Simulation summary

NbC (P-6m2) by DFT (PBEsol) -> volume per atom 11.3 Å³ per atom [experimental value: NbC (Fm-3m): volume 11.16 Å³/atom (diffraction)]